Q: What does DFT-HSE06 give for TlPdF5 (space group P212121)?
A: The computed minimum direct energy gap is 1.96 eV.

Task: estimate the DFT-HSE06 result for La2(SeO3)3 (space group Cc).
Answer: computed minimum direct energy gap 5.39 eV

Task: estimate the DFT-HSE06 result for Ba2LaTaO6 (space group P21/c).
Answer: computed minimum direct energy gap 5.21 eV, computed energy gap including spin-orbit interaction 5.10 eV, crystal density 7.13 g/cc and energy relative to the most stable decomposition products -14 meV atom⁻¹

Q: What does DFT-HSE06 give for Ag3AsSe4 (space group I-42m)?
A: The computed minimum direct energy gap is 0.62 eV and the computed energy gap including spin-orbit interaction is 0.53 eV.

Task: estimate the DFT-HSE06 result for La2Ti4O11 (space group P6_3/m).
Answer: computed minimum direct energy gap 3.58 eV and computed energy gap including spin-orbit interaction 3.42 eV

Task: estimate the r2SCAN+rVV10 result for CsI2Cl5 (space group P2_1/m).
Answer: computed minimum direct energy gap 1.76 eV

Task: estimate the DFT-HSE06 result for Ba4PtSb2 (space group I-42d).
Answer: computed minimum direct energy gap 1.02 eV

Task: estimate the DFT-HSE06 result for K2Tl2Al3Si3O12Cl (space group P23).
Answer: computed minimum direct energy gap 5.52 eV

Q: What does r2SCAN+rVV10 give for RbZnP (space group Cmce)?
A: The computed minimum direct energy gap is 1.27 eV.

Q: What does DFT-HSE06 give for K2HfSi3O9·H2O (space group P212121)?
A: The computed minimum direct energy gap is 6.87 eV.

Q: What does DFT-HSE06 give for Ag3Ge2Si3P6 (space group I-43m)?
A: The computed minimum direct energy gap is 0.91 eV.

Q: What does DFT-HSE06 give for TlCuZrSe3 (space group Cmcm)?
A: The computed minimum direct energy gap is 1.09 eV.

Task: estimate the DFT-HSE06 result for PbTi3O7 (space group P21/m).
Answer: computed minimum direct energy gap 3.64 eV, crystal density 5.25 g/cc and energy relative to the most stable decomposition products 42 meV atom⁻¹
In experiments on it, the density is 5790 kg/m³ (monoclinic).

Task: estimate the DFT-PBEsol result for Mg3Al8Si3P14 (space group Pm).
Answer: computed minimum direct energy gap 1.71 eV

Q: What does DFT-HSE06 give for Bi6WO12 (space group R-3)?
A: The computed minimum direct energy gap is 3.67 eV.

Task: estimate the DFT-HSE06 result for ThCoSb (space group F-43m).
Answer: computed minimum direct energy gap 1.79 eV

Q: What does DFT-HSE06 give for SrLaGaSnO6 (space group P2_1)?
A: The computed minimum direct energy gap is 4.43 eV.

Q: What does DFT-HSE06 give for Gd2Ta2O5N2 (space group I4_122)?
A: The computed minimum direct energy gap is 3.93 eV.

Q: What does DFT-HSE06 give for ZrSn2O6 (space group Pmn2_1)?
A: The computed minimum direct energy gap is 3.41 eV and the computed energy gap including spin-orbit interaction is 3.41 eV.

Task: estimate the DFT-HSE06 result for MoO3 (space group Cmcm) (spin-unpolarized).
Answer: computed minimum direct energy gap 3.10 eV and crystal density 4.20 g/cc
Experimentally, MoO3 (molybdite, orthorhombic, Pnma) has a density of 4.692 g/cm³ (294 K). Experimentally, MoO3 (orthorhombic alpha-MoO3, Pnma) has a smallest direct gap of 3.2 eV (nanostructure, diffuse reflectance spectroscopy).

Task: estimate the r2SCAN+U result for SmBiAl2Mo2O12 (space group P-3) (remark: 4f levels left out).
Answer: computed minimum direct energy gap 1.94 eV

Q: What does r2SCANh give for TiW2O8 (space group C2/c)?
A: The computed minimum direct energy gap is 3.95 eV, the computed energy gap including spin-orbit interaction is 3.90 eV, the crystal density is 6.73 g/cc and the energy relative to the most stable decomposition products is 40 meV atom⁻¹.

Task: estimate the DFT-HSE06 result for Tl4CdNb2O8 (space group P-4).
Answer: computed minimum direct energy gap 2.92 eV and computed energy gap including spin-orbit interaction 2.61 eV

Q: What does DFT-HSE06 give for SrGa2Si2As2 (space group R-3m)?
A: The computed minimum direct energy gap is 0.89 eV.

Q: What does DFT-HSE06 give for Na2Ba3Zr(PO4)4 (space group P-3)?
A: The computed minimum direct energy gap is 4.08 eV.

Task: estimate the DFT-HSE06 result for HfTaO3N (space group P2_1).
Answer: computed minimum direct energy gap 4.27 eV, computed energy gap including spin-orbit interaction 4.18 eV, crystal density 10.49 g/cc and energy relative to the most stable decomposition products 56 meV atom⁻¹
Experiment gives Ta0.5Hf0.5N0.5O1.5 (alloy, P21/c) a smallest direct gap of 2.66 eV (diffuse reflectance) and a band gap of 2.27 eV (diffuse reflectance).

Q: What does DFT-HSE06 give for MgAl2Te4 (space group Amm2)?
A: The computed minimum direct energy gap is 1.53 eV.

Task: estimate the DFT-HSE06 result for TmMgAgAs2 (space group P3m1) (remark: 4f levels left out).
Answer: computed minimum direct energy gap 1.68 eV and computed energy gap including spin-orbit interaction 1.09 eV

Task: estimate the DFT-HSE06 result for cristobalite-like GeSe2 (space group I-42d).
Answer: computed minimum direct energy gap 2.71 eV and computed energy gap including spin-orbit interaction 2.30 eV
In experiments on GeSe2 (P21/c), the band gap is 2.5 eV (crystalline). In experiments on GeSe2 (amorphous), the optical gap is 2.18 eV (298 K, Tauc gap).

Q: What does DFT-HSE06 give for tetragonal PbTiO3 (space group P4mm)?
A: The computed minimum direct energy gap is 3.96 eV, the crystal density is 7.41 g/cc and the energy relative to the most stable decomposition products is -15 meV atom⁻¹.
Experiment gives PbTiO3 (P4mm) a density of 7.9 g/cm³ (single crystal).

Q: What does DFT-HSE06 give for ordered Sn0.5Ge0.5Te (space group P6_3mc)?
A: The computed minimum direct energy gap is 1.01 eV.

Task: estimate the DFT-HSE06 result for BeIn2Te4 (space group I-4).
Answer: computed minimum direct energy gap 1.76 eV